First-principles data

Si(SeO₃)₂ in Pa3̄, no. 205, (111) face by r²SCAN+rVV10 → ionization energy 8.5 eV
Li2MgNb4O8 in P2/m, (001) surface by DFT (r2SCAN) → ionization energy 1.5 eV
AgCu₅O₃ in P3̄m1, no. 164, (0001) face by DFT (r2SCAN) → ionization energy 4.8 eV
CaSb2O4 in C2/m, (100) surface by DFT (r2SCAN) → ionization energy 5.3 eV
ThFe₄Sb₁₂ in Im3̄, no. 204, (110) face, no spin by DFT (r2SCAN) → ionization energy 4.8 eV
YScO₃ in P6₃cm, no. 185, (112̄0) face by DFT (r2SCAN) → ionization energy 6.0 eV
ZnSbAsO₄ in Pbam, no. 55, (110) face by r²SCAN+rVV10 → ionization energy 6.4 eV
Ag₂Ti₄O₉ in P3̄c1, no. 165, (101̄4) face by DFT (r2SCAN) → ionization energy 5.9 eV
Mg₃N₂ in C2/m, no. 12, (001) face by DFT (r2SCAN) → ionization energy 3.5 eV
K2MnV2O7 in P-421m, (001) surface by r²SCAN+rVV10 → ionization energy 2.9 eV
alpha-SrCN2 in Pnma, (100) surface by DFT (r2SCAN) → ionization energy 4.8 eV
TiTaO3N in P21/c, (21-1) surface by DFT (r2SCAN) → ionization energy 6.8 eV
RhAsSe in P2₁3, no. 198, (100) face by r²SCAN+D4 → ionization energy 5.1 eV
2H-CuInO₂, (101̄0) face by r²SCAN+U → ionization energy 5.5 eV
Be₂TeSe in Pna2₁, no. 33, (320) face by DFT (r2SCAN) → ionization energy 5.9 eV
BaCdPbP₂ in R3̄m, no. 166, (0001) face by DFT (r2SCAN) → ionization energy 3.9 eV
cubic InN, (110) face by r²SCAN+rVV10 → ionization energy 5.3 eV
Be₂PH in R3̄m, no. 166, (011̄2) face by DFT (r2SCAN) → ionization energy 5.9 eV
GaSe in P-3m1, (0001) surface by r²SCAN+rVV10 → ionization energy 5.7 eV [measured: GaSe (P-6m2): ionisation energy 5.4 eV (ultraviolet photoemission in ultrahigh vacuum)]
SOF2 in Cm, (010) surface by r²SCAN+rVV10 → ionization energy 8.2 eV
Ag₂AuIrS₄ in Pbam, no. 55, (100) face by DFT (r2SCAN) → ionization energy 5.4 eV
Mg(OH)Br in P6₃mc, no. 186, (101̄0) face by r²SCAN+rVV10 → ionization energy 6.7 eV
Sr₂LuTaS₆ in P2₁/c, no. 14, (011) face by DFT (r2SCAN) → ionization energy 5.9 eV
Al₆TeO₁₂ in P1̄, no. 2, (011̄) face by DFT (r2SCAN) → ionization energy 6.7 eV
NF₃ in P3̄, no. 147, (101̄1) face by r²SCAN+rVV10 → ionization energy 8.8 eV
MgCdCl4 in P2/m, (001) surface by r²SCAN+rVV10 → ionization energy 8.3 eV
Na2Co2PtTe6 in P-31m, (0001) surface, no spin by DFT (r2SCAN) → ionization energy 2.1 eV
ZnGaAlO₄ in Imma, no. 74, (001) face by DFT (r2SCAN) → ionization energy 6.6 eV
alpha-Li₂O, (111) face by DFT (r2SCAN) → ionization energy 4.1 eV
SrAgAs in P63/mmc, (10-12) surface by r²SCAN+rVV10 → ionization energy 3.4 eV
Rb₂Si₄O₉ in P1̄, no. 2, (001) face by DFT (r2SCAN) → ionization energy 5.7 eV
Ca₂Mg(CO₃)₃ in Cc, no. 9, (010) face by DFT (r2SCAN) → ionization energy 6.5 eV